{"formula": "ordered Hf0.75Zr0.25O2", "sg": "Pmm2", "xc": "HSE06", "calculated width of the largest electronic gap close to EF [eV]": 6.112, "calculated energy of the lowest unoccupied state relative to the highest occupied state [eV]": 6.112}
{"formula": "MgZn2O3", "sg": "P3m1", "case": "neutral Zn on the Mg site (site 1 of 2), supercell of 36 atoms", "xc": "HSE06@PBE", "calculated width of the largest electronic gap close to EF [eV]": 2.989, "calculated energy of the lowest unoccupied state relative to the highest occupied state [eV]": 2.989, "experimental value": "MgZn2O3 (alloy, P63mc): band gap = 3.99 eV (film, optical transmission)"}